DFT results

Formula; Space group; Method; Result; experiment
Bi2MgTiO6; R3, no. 146; HSE06; computed least direct gap 4.07 eV; -
BiMo2O7(O3); P21/m, no. 11; HSE06; computed least direct gap 3.46 eV; -
BaCa2Sb2; P-3m1, no. 164; HSE06; computed least direct gap 2.15 eV; -
MgHgSi2P4; I-4; HSE06; "computed least direct gap 2.22 eV; computed band gap with spin-orbit coupling 2.19 eV"; -
GaSbO4; I41md, no. 109; r2SCAN; computed least direct gap 1.65 eV; -
BaBi2O6; P-31m, no. 162; HSE06; computed least direct gap 2.89 eV; optical gap 2.6 eV (diffuse reflectance)
Bi3ScO6; Ia-3, no. 206; HSE06; computed least direct gap 3.28 eV; -
K4Ni3O6; P1, no. 1; r²SCAN+U; computed least direct gap 0.90 eV; -
CsSc5Se8; C2/m, no. 12; HSE06; "computed least direct gap 2.11 eV; computed band gap with spin-orbit coupling 1.82 eV"; -
LaMn2GeN; Cmcm; r2SCAN; "computed least direct gap 0.14 eV; computed band gap with spin-orbit coupling 0.08 eV"; -
CuGaMo2O8; C2/c; HSE06; "computed least direct gap 1.43 eV; computed band gap with spin-orbit coupling 1.20 eV"; -
MgBeTe2; Pna21, no. 33; HSE06; computed least direct gap 3.27 eV; -
Na2CdCl4; Pbam, no. 55; HSE06; computed least direct gap 5.15 eV; -
Cd3SiO5; P4/nmm, no. 129; HSE06; computed least direct gap 2.52 eV; -
orthorhombic YMnO3; Pnma; HSE06; "computed least direct gap 2.89 eV; computed band gap with spin-orbit coupling 2.72 eV"; YMnO3 (P63cm): optical gap 1.35 eV (powder, absorption edge)
Sr3GaN3; P63/m; HSE06; "computed least direct gap 1.54 eV; computed band gap with spin-orbit coupling 1.43 eV"; -
Mg2GeSiN4; Pmn21; HSE06; computed least direct gap 3.97 eV; -
Ba4OF6; P63mc, no. 186; HSE06; "computed least direct gap 5.41 eV; density 5.01 g/cm³; energy above competing phases 55 meV/atom"; -
CsLuCdTe3; Cmcm, no. 63; HSE06; computed least direct gap 2.30 eV; -
Cu2BeSiS4; I-42m, no. 121; HSE06; computed least direct gap 2.85 eV; -
K3I2Br; P-3m1; HSE06; computed least direct gap 4.86 eV; -
GeSe; R-3m; HSE06; computed least direct gap 0.40 eV; GeSe (Pnma): smallest direct gap 1.15 eV (single crystal, room-temperature absorption)
As2TeS2; C2/m; r²SCAN+rVV10; computed least direct gap 1.18 eV; -
Ba9Cu2Zn4O14; C2/m, no. 12; HSE06; "computed least direct gap 3.35 eV; density 5.94 g/cm³; energy above competing phases 6 meV/atom"; -